First-principles data

α-AlF3 (R-3c), +1% biaxial strain in the (0001) plane by r²SCAN → calculated smallest direct gap 8.701 eV [experiment: unstrained AlF3 (R-3c): band gap = 11.0 eV (approximate value)]
GeSb₂Te₄ (I4̄m2), external pressure of 1.5 GPa by LDA → volume 29.3 Å³/atom
TaVO₅ (P2/m), external pressure of 20 GPa by BLYP (remark: doubtful) → electron effective mass 0.61 m_e
ordered Al₀.₇₅Ga₀.₂₅N (Pm3̄m) by HSE06@PBE → calculated band gap 3.16 eV [experiment: Al0.75Ga0.25N (alloy, P63mc): band gap = 5.2 eV (film, doped, 295 K, photoluminescence)]